DFT results

r2SCANh gives tetragonal MoBaO4 a computed band gap of 5.44 eV. As measured, MoBaO4 (I41/a) has an optical gap of 4.43 eV (at an unstated temperature, by optical absorption, on a single crystal).
HSE06 with spin-orbit coupling where it matters, averaged at 300 K, over all directions predicts that ZnCu2SiTe2Se2 (space group #5) (carriers: holes) has a mean hole mass in HSE06 of 0.39 mₑ.
r2SCAN, against HSE06's band edges predicts that Mn on Al's site in Al4C2SeS (space group I-4) has a defect's donor level, below the conduction-band bottom of 1.35 eV, a defect's acceptor level, above the valence-band top of 1.66 eV, a defect's deepest level, from the nearer band edge of 0.94 eV, a peak of the defect's emission of 0.95 eV and a defect's classical barrier to capture of 0.56 eV.
DFT (r2SCAN) gives the (110) facet of intermetallic Sc5Zr5Ga6 (space group #38) a work function of 3.87 eV.
G0W0 with the Bethe-Salpeter equation (from r2SCAN) predicts that polar orthorhombic ZrO2 has an energy of the lowest direct exciton by G0W0 and the Bethe-Salpeter equation of 5.38 eV and a computed binding energy of the exciton that the optical gap counts of 0.59 eV.
DFT (r2SCAN) predicts that the (103) facet of PbSrCl2F2 (space group #99) has a surface energy of 0.42 J/m2.
hybrid DFT (HSE06) predicts that Ca2Ta2O7 (space group Imma) has a computed least direct gap of 5.11 eV, a density of 6.45 g/cm³ and an energy above competing phases of 16 meV/atom.
DFT (r2SCAN) gives the potassium zinc phosphide KZn4P3 (space group #166) a density of 4.10 g/cm³, an energy above competing phases of -8 meV/atom and a cohesive energy of 2.52 eV/atom.
DFT (r2SCAN) gives the silver cadmium aluminum selenide AgCd2AlSe4 (space group #121) a magnetic moment of 0.00 μB/atom.
hybrid DFT (HSE06) predicts that Rh2Hg2B (space group Cmcm) has a computed band gap of 0.00 eV.
DFT (r2SCAN) predicts that intermetallic LiZr31Ga16 (space group #42) has a volume of 20.3 Å³/atom.
DFT (r2SCAN) predicts that the (221) facet of Cu3Au-type CdPt3 has a surface energy of 1.51 J/m2.